DFT results

We ran DD-r²SCANH on Cu_Al in 3R-silver aluminate (sublattice concentration 1/7) (remark: doubtful) and found that its calculated widest gap near the Fermi level is 2.047 eV. Experimentally, undoped AgAlO2 (R-3m) has an optical gap of 3.6 eV (powder, diffuse reflectance).